Computed values

We ran PW91 on cubic CsPbF3 [Pm-3m] and found that its volume is 23.5 Å³ per atom. Experimentally, CsPbF3 (Pm-3m) has a volume of 21.77 Å³/atom (diffraction).
When a neutral Zr vacancy in reidite (ZrSiO4) [I41/a] (24-atom cell, from the pure elements) is calculated with DFT-PBEsol (remark: doubtful), the formation energy is 17.04 eV.
We ran PET-OMat-S (machine-learned potential) on Pd2Ni5 [C2/m] and found that its formation energy is 0.03 eV per atom.
When a neutral Cl vacancy (VCl) (3-fold site) in cotunnite (lead chloride) [Pnma, No. 62] (24-atom simulation cell, Cl-rich chemical potentials) is calculated with PET-OMat-S (machine-learned potential), the formation energy is 3.12 eV.
When a neutral Si vacancy (VSi) in chalcopyrite As2BeSi (32-site supercell, all Δμ = 0 relative to the elemental phases) is calculated with PET-OMat-S (machine-learned potential) (remark: doubtful: the cell, or its vacuum, may be too small for this result), the formation energy is 2.50 eV.
We ran PET-MAD-S 1.6+D3(BJ) (machine-learned potential) on a 2D form of rhombohedral CdClHgP [R3m, No. 160] (1L nanosheet) and found that its cleavage energy is 0.29 J/m².
When the (11-20) facet of anti-CdCl2-type cesium oxide (4.1 Å slab) is calculated with SCAN (remark: doubtful: it includes the strain energy of another functional's geometry), the surface energy is 0.18 J/m².
When a B substitutional on Ge (BGe) (site 1 of 2) in monoclinic GeN4Si2 [Pm, No. 6] (1-in-4 replacement) is calculated with DFT (LDA) (remark: doubtful), the net spin moment of the cell is 0.000 μB and the largest spin moment on one atom is 0.000 μB.
When hexagonal C2WZr [P-6m2, No. 187] is calculated with DFT-PBEsol, the lowest optical phonon at the zone centre (negative if imaginary) is 170.1 cm⁻¹.
We ran PBE+D3(BJ) on a neutral Al antisite on the In site (AlIn) (site 2 of 4) in trigonal ordered In0.5Al0.5N [P3m1, No. 156] (48-atom host supercell) and found that its calculated widest gap near the Fermi level is 0.564 eV and its calculated gap between filled and empty levels is 0.564 eV. Experimentally, In0.5Al0.5N (alloy, wurtzite, P63mc) has an optical gap of 2.56 eV (film, sputtered on sapphire, degenerate n-type 10^20-10^21 cm-3, Burstein-Moss shifted).
When the (100) surface of Ir2NiSi6 [I4/mmm] (5.9 Å film) is calculated with DFT-PBEsol, the mean distance to the nearest neighbour is 2.339 Å, the distance between the film's outermost nuclei is 3.958 Å and the shortest distance between two atoms is 2.268 Å.
We ran DFT-PBE on a substitutional P dopant (PSi) in rhombohedral silicon [R-3m, No. 166] (1-in-32 doping, with -2.4% equibiaxial strain parallel to (111)) and found that its calculated widest gap near the Fermi level is 0.272 eV and its calculated gap between filled and empty levels is 0.000 eV. Experiment gives undoped Si (phase not stated) a band gap of 1.1 eV (indirect, bulk).